{"formula": "rhombohedral CdTiO3", "sg": "R32, No. 155", "xc": "r²SCAN", "calculated electronic band gap [eV]": 2.34, "experiment": "CdTiO3 (phase not stated): band gap = 2.8 eV"}
{"formula": "orthorhombic RuB2(100)", "sg": "Pmmn, No. 59", "case": "5.7 Å film", "xc": "DFT-LDA", "calculated electronic band gap [eV]": 0.00, "experiment": "bulk RuB2 (Pmmn): band gap = 0 eV (a metal, no gap)"}